DFT results

We ran CHGNet 0.3.0 (machine-learned potential) on Be₅Pt (space group F-43m) and found that its shear modulus (Hill average) is 46.74 GPa, its Young's modulus (Hill average) is 127.5 GPa, its elastic constant C11 is 209.0 GPa, its elastic constant C12 is 128.9 GPa, its elastic constant C44 is 51.81 GPa and its Poisson's ratio (Hill average) is 0.363.
We ran r2SCAN+D4 on Mg₃Zn₂CdSe₆ (space group P31m) and found that its shear modulus (Hill average) is 19.51 GPa, its Young's modulus (Hill average) is 52.42 GPa, its elastic constant C11 is 84.05 GPa, its elastic constant C12 is 45.71 GPa and its elastic constant C13 is 37.35 GPa.
We ran DFT (PBE) on SrMgO₂ (space group Pnma) and found that its shear modulus (Hill average) is 44.72 GPa, its Young's modulus (Hill average) is 109.4 GPa, its highest zone-centre vibration of the computed cell is 639.4 cm⁻¹, its Poisson's ratio (Hill average) is 0.223, its longitudinal speed of sound in a polycrystal is 5.457 km/s and its transverse speed of sound in a polycrystal is 3.257 km/s.
We ran DFT (PBEsol) on InAlSb₂ (space group R3m) and found that its shear modulus (Hill average) is 24.48 GPa, its Young's modulus (Hill average) is 62.74 GPa, its elastic constant C11 is 84.82 GPa, its elastic constant C12 is 31.52 GPa and its elastic constant C13 is 26.73 GPa.
When BeSc₃PS₄ (space group P-43m) is calculated with PET-OMat-S (machine-learned potential), the shear modulus (Hill average) is 4.52 GPa, the Young's modulus (Hill average) is 13.29 GPa, the elastic constant C11 is 83.27 GPa, the elastic constant C12 is 72.57 GPa and the elastic constant C44 is 4.03 GPa.
We ran MACE-MPA-0 (machine-learned potential) on NaAuClBr (space group R3m) and found that its shear modulus (Hill average) is 3.84 GPa, its Young's modulus (Hill average) is 10.91 GPa, its elastic constant C11 is 48.47 GPa, its elastic constant C12 is 39.81 GPa, its elastic constant C13 is 11.08 GPa and its elastic constant C33 is 21.16 GPa.
When SrCaPt₁₀ (space group P6/mmm) is calculated with PET-MAD-S 1.6 (machine-learned potential), the shear modulus (Hill average) is 75.10 GPa, the Young's modulus (Hill average) is 195.9 GPa, the elastic constant C11 is 240.1 GPa, the elastic constant C12 is 103.2 GPa, the elastic constant C13 is 122.5 GPa and the elastic constant C33 is 355.6 GPa.
When c-Na₃SbS₄ is calculated with MACE-MPA-0+D3(BJ) (machine-learned potential), the shear modulus (Hill average) is 8.93 GPa, the Young's modulus (Hill average) is 24.31 GPa, the elastic constant C11 is 50.70 GPa, the elastic constant C12 is 18.49 GPa, the elastic constant C44 is 5.88 GPa and the Poisson's ratio (Hill average) is 0.361.
We ran DFT (PBEsol) on In₅GaAs₅Sb (space group P3m1) and found that its shear modulus (Hill average) is 25.42 GPa, its Young's modulus (Hill average) is 65.88 GPa, its elastic constant C11 is 88.99 GPa, its elastic constant C12 is 39.08 GPa, its elastic constant C13 is 29.55 GPa and its elastic constant C33 is 110.2 GPa.
When Zn₃S₂Te (space group I-4m2) is calculated with r2SCAN+D3(BJ), the shear modulus (Hill average) is 31.12 GPa, the Young's modulus (Hill average) is 81.17 GPa, the elastic constant C11 is 122.2 GPa, the elastic constant C12 is 31.95 GPa and the elastic constant C13 is 55.91 GPa.
We ran PET-OMAD-S (machine-learned potential) on InSc₃Al₂N₆ (space group P3m1) and found that its shear modulus (Hill average) is 55.96 GPa, its Young's modulus (Hill average) is 149.8 GPa, its elastic constant C11 is 247.4 GPa, its elastic constant C12 is 110.7 GPa, its elastic constant C13 is 94.24 GPa and its elastic constant C33 is 298.0 GPa.
We ran PET-OMat-S (machine-learned potential) on In7PAs6 (space group R3) and found that its shear modulus (Hill average) is 26.69 GPa, its Young's modulus (Hill average) is 67.81 GPa, its elastic constant C11 is 90.43 GPa, its elastic constant C12 is 31.39 GPa, its elastic constant C13 is 25.69 GPa and its elastic constant C33 is 96.22 GPa.
When Hg₄SeTe₃ (space group P-4m2) is calculated with DFT (PBE), the shear modulus (Hill average) is 12.21 GPa, the Young's modulus (Hill average) is 32.87 GPa, the elastic constant C11 is 56.60 GPa, the elastic constant C12 is 20.14 GPa, the elastic constant C13 is 30.81 GPa and the elastic constant C33 is 43.91 GPa.
When InGaS2 (space group R3m) is calculated with PET-OMAD-S+D3(BJ) (machine-learned potential), the shear modulus (Hill average) is 21.93 GPa, the Young's modulus (Hill average) is 55.52 GPa, the elastic constant C11 is 93.41 GPa, the elastic constant C12 is 33.55 GPa, the elastic constant C13 is 17.91 GPa and the elastic constant C33 is 51.30 GPa.
When KLiTi₄O₈ (space group F-43m) is calculated with MACE-MPA-0 (machine-learned potential), the shear modulus (Hill average) is 26.13 GPa, the Young's modulus (Hill average) is 73.43 GPa, the elastic constant C11 is 153.9 GPa, the elastic constant C12 is 116.8 GPa and the elastic constant C44 is 32.89 GPa.
When Co₃Fe (space group Pm-3m) is calculated with MACE-MPA-0 (machine-learned potential), the shear modulus (Hill average) is 47.11 GPa, the Young's modulus (Hill average) is 127.7 GPa, the elastic constant C11 is 164.2 GPa, the elastic constant C12 is 137.6 GPa, the elastic constant C44 is 101.8 GPa and the Poisson's ratio (Hill average) is 0.355.
When VTiSi₂ (space group Pmmm) is calculated with PET-OMat-S (machine-learned potential), the shear modulus (Hill average) is 61.14 GPa, the Young's modulus (Hill average) is 161.0 GPa, the Poisson's ratio (Hill average) is 0.317, the longitudinal speed of sound in a polycrystal is 6.997 km/s, the transverse speed of sound in a polycrystal is 3.622 km/s and the elastic Debye temperature is 503.2 K.
When Co₂NI (space group P3m1) is calculated with PET-OMat-S (machine-learned potential), the shear modulus (Hill average) is 25.12 GPa, the Young's modulus (Hill average) is 66.80 GPa, the elastic constant C11 is 119.8 GPa, the elastic constant C12 is 60.50 GPa, the elastic constant C13 is 46.88 GPa and the elastic constant C33 is 70.13 GPa.
We ran rigid-ion Morse (force field) on Ba4CaSn5O15 (space group P4/mmm) and found that its shear modulus (Hill average) is 90.72 GPa, its Young's modulus (Hill average) is 227.7 GPa, its elastic constant C11 is 272.9 GPa, its elastic constant C12 is 97.38 GPa, its elastic constant C13 is 94.40 GPa and its elastic constant C33 is 273.9 GPa.
We ran MACE-MPA-0 (machine-learned potential) on InGaSe₃ (space group P6₃/mmc) and found that its shear modulus (Hill average) is 10.19 GPa, its Young's modulus (Hill average) is 28.75 GPa, its elastic constant C11 is 70.52 GPa, its elastic constant C12 is 65.67 GPa, its elastic constant C13 is 30.79 GPa and its elastic constant C33 is 90.37 GPa.
Measurements on MgO (cubic, Fm-3m) find a Young's modulus of 320 GPa. Measurements on MgO (periclase, Fm-3m) find a shear modulus of 131 GPa (298 K, VRH aggregate from single-crystal moduli). We ran DFT (PBEsol) on wurtzite MgO (space group P63mc) and found that its shear modulus (Hill average) is 41.09 GPa, its Young's modulus (Hill average) is 110.0 GPa, its elastic constant C11 is 195.3 GPa, its elastic constant C12 is 104.2 GPa and its elastic constant C13 is 99.87 GPa.
Experiment gives PbTe (Fm-3m) a shear modulus of 22 GPa (cubic, polycrystal, 293 K, isotropic average from single-crystal data), a Young's modulus of 58 GPa, a C11 of 107.95 GPa (single crystal, 303.2 K), a C12 of 7 GPa (single crystal, 300 K) and a C44 of 13 GPa (rock salt, 300 K). We ran DFT (PBE) on rocksalt PbTe and found that its shear modulus (Hill average) is 23.98 GPa, its Young's modulus (Hill average) is 59.56 GPa, its elastic constant C11 is 104.2 GPa, its elastic constant C12 is 5.55 GPa and its elastic constant C44 is 14.11 GPa.
We ran DFT (PBE) on ScInN2 (space group P3m1) and found that its shear modulus (Hill average) is 46.65 GPa, its Young's modulus (Hill average) is 124.5 GPa, its elastic constant C11 is 207.0 GPa, its elastic constant C12 is 106.9 GPa and its elastic constant C13 is 90.23 GPa.
We ran MACE-MPA-0 (machine-learned potential) on CoVN₂ (space group R-3m) and found that its shear modulus (Hill average) is 39.95 GPa, its Young's modulus (Hill average) is 112.2 GPa, its elastic constant C11 is 243.9 GPa, its elastic constant C12 is 203.6 GPa, its elastic constant C13 is 144.3 GPa and its elastic constant C33 is 286.4 GPa.
We ran PET-MAD-S 1.6 (machine-learned potential) on 2H delafossite CuAlO₂ and found that its shear modulus (Hill average) is 93.02 GPa, its Young's modulus (Hill average) is 237.8 GPa, its elastic constant C11 is 307.9 GPa, its elastic constant C12 is 77.76 GPa, its elastic constant C13 is 78.52 GPa and its elastic constant C33 is 581.2 GPa.
We ran SevenNet-l3i5 (machine-learned potential) on Ba3HfNb2O9 (space group P4/mmm) and found that its shear modulus (Hill average) is 80.24 GPa, its Young's modulus (Hill average) is 206.6 GPa, its Poisson's ratio (Hill average) is 0.288, its longitudinal speed of sound in a polycrystal is 6.197 km/s, its transverse speed of sound in a polycrystal is 3.384 km/s and its elastic Debye temperature is 460.3 K.
When Co3Bi2Te2 (space group C2/m) is calculated with MACE-MPA-0 (machine-learned potential), the shear modulus (Hill average) is 14.79 GPa, the Young's modulus (Hill average) is 38.42 GPa, the Poisson's ratio (Hill average) is 0.299, the longitudinal speed of sound in a polycrystal is 2.419 km/s, the transverse speed of sound in a polycrystal is 1.296 km/s and the elastic Debye temperature is 151.8 K.
When Al₂BAs₃ (space group P3m1) is calculated with DFT (PBE), the shear modulus (Hill average) is 46.85 GPa, the Young's modulus (Hill average) is 116.7 GPa, the elastic constant C11 is 135.2 GPa, the elastic constant C12 is 41.25 GPa and the elastic constant C13 is 38.94 GPa.
When ZrCuPb₂ (space group P4/nmm) is calculated with PET-OMat-S (machine-learned potential), the shear modulus (Hill average) is 13.27 GPa, the Young's modulus (Hill average) is 37.63 GPa, the elastic constant C11 is 117.3 GPa, the elastic constant C12 is 55.58 GPa, the elastic constant C13 is 59.00 GPa and the elastic constant C33 is 108.6 GPa.
As measured, HgTe (F-43m) has a shear modulus of 14.6 GPa (290 K, Hill average from single-crystal stiffnesses), a Young's modulus of 39.4 GPa (290 K, Hill average from single-crystal stiffnesses), a C11 of 54.8 GPa (zincblende, 290 K), a C12 of 38.1 GPa (zincblende, 290 K), a C44 of 20.4 GPa (single crystal, 290 K) and a Poisson's ratio of 0.344 (isotropic average of measured elastic constants). When HgTe (space group F-43m) is calculated with DFT (PBEsol), the shear modulus (Hill average) is 14.17 GPa, the Young's modulus (Hill average) is 38.28 GPa, the elastic constant C11 is 53.14 GPa, the elastic constant C12 is 37.43 GPa, the elastic constant C44 is 21.02 GPa and the Poisson's ratio (Hill average) is 0.350.
When HgCdSeTe (space group P4/mmm) is calculated with PET-OMat-S (machine-learned potential), the shear modulus (Hill average) is 21.41 GPa, the Young's modulus (Hill average) is 56.43 GPa, the elastic constant C11 is 82.23 GPa, the elastic constant C12 is 44.97 GPa, the elastic constant C13 is 33.44 GPa and the elastic constant C33 is 78.68 GPa.
When rocksalt CdO (lattice parameters set to CaO values) is calculated with DFT (PBEsol), the shear modulus (Hill average) is 42.36 GPa, the Young's modulus (Hill average) is 113.5 GPa, the elastic constant C11 is 166.2 GPa, the elastic constant C12 is 94.15 GPa, the elastic constant C44 is 47.18 GPa and the Poisson's ratio (Hill average) is 0.340.